{"formula": "Ba2SrV2O8", "sg": "R-3m", "xc": "r2SCAN meta-GGA", "remark": "has imaginary modes; without LO-TO splitting", "highest zone-center phonon [cm⁻¹]": 902}
{"formula": "GaSiSe", "sg": "R-3m, #166", "xc": "r2SCAN+rVV10", "remark": "without LO-TO splitting", "highest zone-center phonon [cm⁻¹]": 515}
{"formula": "Ga3AlN4 (gallium aluminum nitride)", "sg": "Cm, #8", "xc": "r2SCAN meta-GGA", "remark": "without LO-TO splitting", "highest zone-center phonon [cm⁻¹]": 712}
{"formula": "SrLa2Cu2O6 (strontium lanthanum copper oxide)", "sg": "I4/mmm, #139", "xc": "r2SCAN meta-GGA", "remark": "without LO-TO splitting", "highest zone-center phonon [cm⁻¹]": 614}
{"formula": "In4SbAs3", "sg": "P-43m, #215", "xc": "r2SCAN+rVV10", "remark": "without LO-TO splitting", "highest zone-center phonon [cm⁻¹]": 207}
{"formula": "Ba2CuO2F", "sg": "R-3m, #166", "xc": "r2SCAN meta-GGA", "remark": "without LO-TO splitting", "highest zone-center phonon [cm⁻¹]": 641}
{"formula": "β′-As2Te3", "sg": "P21/m", "expt.": "As2Te3 (alpha, monoclinic, C2/m): highest zone-centre phonon = 200 cm⁻¹ (powder, 300 K, Raman spectroscopy)", "xc": "r2SCAN+rVV10", "remark": "has imaginary modes; without LO-TO splitting", "highest zone-center phonon [cm⁻¹]": 208}
{"formula": "Cs3WCl7", "sg": "P4/mbm", "xc": "r2SCAN+U+rVV10", "remark": "has imaginary modes; without LO-TO splitting", "highest zone-center phonon [cm⁻¹]": 352}